Calculated properties

Calculations on monoclinic GaAl4BP6 in Cm (+3% axial strain along [010] at fixed cross-section) with evGW0@r²SCAN yield a calculated band gap of 2.0 eV.
Calculations on ZrNbCN in Pmma (+1% biaxial strain in the (001) plane) with PBEsol+DMFT yield a calculated band gap of 0.0 eV.
Calculations on Sc5Ga4 in C2/m (on the lattice of Sc5Pb4) with HSE06 yield a calculated band gap of 0.0 eV.
With rev-vdW-DF2, we obtain for tetragonal Zr2WSi2 in P4/mbm (ε_biax = +1.6% in the (001) plane) a calculated band gap of 0.0 eV.
Calculations on ilmenite-type zinc metagermanate in R-3 (under +4.5% shear between [1-100] and [0001]) with HSE06 yield a calculated band gap of 4.4 eV.
Calculations on tetragonal HgMg4S5 in I-4 with HSE06 yield a calculated band gap of 3.4 eV.
Calculations on rhombohedral PbMoF6 in R-3m with r²SCAN yield a calculated band gap of 0.0 eV.
With HSE06+D3, we obtain for rhombohedral diantimony tritelluride (under +2.25% shear between [1-100] and [0001]) a calculated band gap of 0.4 eV. As measured, unstrained Sb2Te3 (tetradymite, R-3m) has a band gap of 0.3 eV (298 K).
With HSE06, we obtain for monoclinic KBrCl6 in C2/m (under +3% shear between [100] and [010]) (remark: doubtful: the step to a band edge, which was taken from another method's bands, may not hold here) a calculated band gap of 3.1 eV.
Calculations on InB3N4 in Amm2 (-0.75% biaxial strain in the (010) plane) with HSE06 yield a calculated band gap of 1.9 eV.
Calculations on NbCrN in P4/nmm (+1.6% biaxial strain in the (100) plane) with r²SCAN yield a calculated band gap of 0.0 eV.
Calculations on orthorhombic CBr4 (tetrabromomethane) in Cmc2_1 with PBE0 yield a calculated band gap of 5.2 eV.
With HSE06, we obtain for HfTi2Se6 in C2/m (-1.6% biaxial strain in the (001) plane) (remark: doubtful) a calculated band gap of 0.4 eV.
Calculations on GeS2 in Fd-3m with GW (G₀W₀@HSE06) yield a calculated band gap of 1.5 eV. Measurements on GeS2 (amorphous) find an optical gap of 3.07 eV (298 K, Tauc gap).
With optB86b-vdW, we obtain for monoclinic Ta2Se3 in P2_1/m (ε_biax = +3% in the (001) plane) a calculated band gap of 0.0 eV.
Calculations on LaAu2InO4 in C2/m with r²SCAN+rVV10 yield a calculated band gap of 1.7 eV.
With OFR2, we obtain for monoclinic La3Sn4Ge2 in C2/m a calculated band gap of 0.0 eV.
With HSE06, we obtain for orthorhombic IrCoRhAl4 in Amm2 (ε_biax = -2% in the (001) plane) a calculated band gap of 0.0 eV.
Calculations on orthorhombic Nb3VCr2Co2 in Cmcm with HSE12s yield a calculated band gap of 0.0 eV.
With BEEF-vdW, we obtain for Ba2Ni2Al in Immm (on the lattice of Ca2Ni2Al) a calculated band gap of 0.0 eV.
With PBE0@PBE, we obtain for monoclinic BiBr3 (bismuth(III) bromide) in P2_1/c a calculated band gap of 4.1 eV.
Calculations on tetragonal CaGeAs2 in I-42d with HSE06 yield a calculated band gap of 0.8 eV.
Calculations on 1T-TiTe2 in P-3m1 (-3% biaxial strain in the (11-20) plane) with HSE06+D3(BJ) yield a calculated band gap of 0.0 eV. Experimentally, unstrained TiTe2 (P-3m1) has a band gap of 0 eV (metallic, no gap).
Calculations on monoclinic HfZr2CrC4 in C2/m with HSE06 yield a calculated band gap of 0.0 eV.
Calculations on tetragonal KMn4As3 in P4/mmm with GGA-PBEsol yield a calculated band gap of 0.0 eV.
Calculations on monoclinic In2AlPN4 in Pm (same cell size and shape as In2AlBN4) with r²SCAN yield a calculated band gap of 0.0 eV.
With r²SCAN, we obtain for rhombohedral La2AsN in R-3m a calculated band gap of 0.0 eV.
Calculations on Fe5Co3 in I4/mmm with r²SCAN yield a calculated band gap of 0.0 eV.
Calculations on tetragonal MgTiRh4Zn2 in I-4m2 with HSE06 yield a calculated band gap of 0.0 eV.
Calculations on MgCd3S3Se in Pmmm with LDA yield a calculated band gap of 0.0 eV.
Calculations on trigonal Cu2Al3 in P-3m1 (ε_biax = -0.8% in the (10-10) plane) with GGA-PBEsol yield a calculated band gap of 0.0 eV.
Calculations on tetragonal BaSrCl4 in P4/mmm (ε_biax = +2.4% in the (110) plane) with PBEsol+D3 yield a calculated band gap of 4.8 eV.